Computed values

When yttrium iridium silicide (YIr$_{3}$Si$_{2}$) (P6/mmm) is calculated with DFT-PBEsol, the mean atomic volume is 16 Å^3/atom.
When Ag7Ni (C2/m) is calculated with EAM (force field), the mean atomic volume is 16 Å^3/atom.
We ran MACE-MPA-0 (machine-learned potential) on full-Heusler TiCo$_{2}$Sn (+1.5% biaxial strain in the (110) plane) and found that its mean atomic volume is 14 Å^3/atom. When unstrained TiCo2Sn (Fm-3m) is measured, the volume is 14.02 Å³/atom (diffraction).
When C$_{7}$H$_{11}$NO$_{4}$ (P2$_{1}$) is calculated with PET-OMAD-S+D3(BJ) (machine-learned potential), the mean atomic volume is 8 Å^3/atom. In the lab, it shows a volume of 8.09 Å³/atom (100 K, diffraction).
We ran DFT-PBEsol on tantalum lead selenide (TaPbSe$_{2}$) (P6$_{3}$/mmc) and found that its mean atomic volume is 24 Å^3/atom. As measured, TaPbSe2 (P-6m2) has a volume of 23.96 Å³/atom (diffraction).
We ran DFT-HSE06 on BaAs2O6 (C2/c) (+1.5% uniaxial strain along [001]) and found that its mean atomic volume is 14 Å^3/atom.
We ran BLYP+D3(BJ) on ordered Hg$_{0.4}$Cd$_{0.6}$Te (R3m) (+1% biaxial strain in the (11-20) plane) and found that its mean atomic volume is 35 Å^3/atom.
When FeIr$_{2}$Ga$_{3}$ intermetallic (P4/mmm) is calculated with PET-OMat-S (machine-learned potential), the mean atomic volume is 14 Å^3/atom.